KFe2S3 (Cmcm): calculated and measured properties

Volume: calculated: PBE 22.68 Å³/atom; r²SCAN 23.01 Å³/atom; r²SCAN+rVV10 22.05 Å³/atom; PET-OMat-S (machine-learned potential) 22.3 Å³/atom | experiment: 22.51 Å³/atom (diffraction)
Density: calculated: PBE 3.01 g/cm³; r²SCAN 2.97 g/cm³; r²SCAN+rVV10 3.1 g/cm³ | experiment: 3.029 g/cm³ (rasvumite, calculated from cell, X-ray); 3.1 g/cm³ (rasvumite); 3.04 g/cm³ (rasvumite, from X-ray cell)